| Formula | Symmetry | Case | experiment | Method | Remark | ω<sub>max</sub>(Γ) [cm⁻¹] |
|---|---|---|---|---|---|---|
| Al2PSb | R3m | -1% biaxial strain in the (0001) plane | - | DFT-LDA | without LO-TO splitting | 424 |
| GaAlP2 | P3m1 | - | - | DFT (PBEsol) | without LO-TO splitting | 436 |
| ordered Ge<sub>0.25</sub>Si<sub>0.75</sub> | R3m, no. 160 | under biaxial strain of +1.5% in the (0001) plane, other dimensions fixed | Ge0.25Si0.75 (diamond-type random alloy, Fd-3m): highest zone-centre phonon = 502 cm⁻¹ (film, 300 K, Raman scattering) | SevenNet-l3i5 (machine-learned potential) | without LO-TO splitting | 424 |
| SrPdZnGe<sub>2</sub> | I-4m2, no. 119 | - | - | PET-OMat-S (machine-learned potential) | without LO-TO splitting | 195 |
| wurtzite AlAs | P6<sub>3</sub>mc, no. 186 | same cell size and shape as GaAs | unstrained AlAs (zinc blende, F-43m): highest zone-centre phonon = 363 cm⁻¹ (Raman) | PBE+D3 | without LO-TO splitting | 352 |
| SrZrO<sub>3</sub> | Pm-3m, no. 221 | at 20 GPa | - | rigid-ion Morse (force field) | without LO-TO splitting | 1062 |
| Al4Se3S | P3m1 | - | - | PBE+D3(BJ) | without LO-TO splitting | 472 |
| CdH2O2 | - | sheet | - | DFT (PBEsol) | without LO-TO splitting | 3773 |
| wurtzite ZnS | P6<sub>3</sub>mc, no. 186 | under biaxial strain of +1.5% in the (10-10) plane, other dimensions fixed | unstrained ZnS (F-43m): highest zone-centre phonon = 277 cm⁻¹ (Raman scattering at room temperature) | DFT (PBEsol) | without LO-TO splitting | 321 |
| VNbO4 | Pmma | - | - | MACE-MPA-0 (machine-learned potential) | without LO-TO splitting | 638 |
| MoReS<sub>4</sub> | - | isolated sheet, uniaxial strain of +0.5% parallel to the shortest primitive vector | - | MACE-MPA-0 (machine-learned potential) | without LO-TO splitting | 439 |
| LaY2N3 | P-3m1 | - | - | MACE-MPA-0 (machine-learned potential) | without LO-TO splitting | 512 |